DFT results

Formula & Symmetry & Theory & V/N [A^3/atom] & experimental value \\
\hline
NaIn2 & P63/mmc & r2SCAN meta-GGA & 26 & - \\
intermetallic Li₂IrTl & No. 216 & r2SCAN meta-GGA & 16 & - \\
BaRh2Al9 & P6/mmm & r2SCAN meta-GGA & 19 & - \\
Mg4Pt5ZnGe5 & Pnma & r2SCAN meta-GGA & 17 & - \\
intermetallic TaTcFeRu & No. 216 & r2SCAN meta-GGA & 15 & - \\
platinum telluride PtTe & No. 166 & rev-vdW-DF2 & 24 & volume = 22.65 Å³/atom (diffraction) \\
SbOBr & P21/m & r2SCAN meta-GGA & 26 & - \\
Ga2SnI2 & I-4m2 & r2SCAN+rVV10 & 35 & - \\
europium tin chloride Eu₂SnCl₆ & No. 164 & r2SCAN+rVV10 & 27 & - \\
NScSe₅Ta₂ & No. 2 & r2SCAN+rVV10 & 23 & - \\
gallium selenide GaSe & No. 12 & r2SCAN+rVV10 & 26 & GaSe (P63/mmc): volume = 24.13 Å³/atom (diffraction) \\
CaHIO₄ & No. 1 & r2SCAN meta-GGA & 16 & - \\
intermetallic Er₂NiGa₃ & No. 8 & r2SCAN meta-GGA & 18 & - \\
Cs3Au3P2 & R-3m & r2SCAN+rVV10 & 31 & - \\
IO₅Pa & No. 4 & r2SCAN meta-GGA & 14 & - \\
CCl₂OTh₂ & No. 115 & r2SCAN meta-GGA & 20 & - \\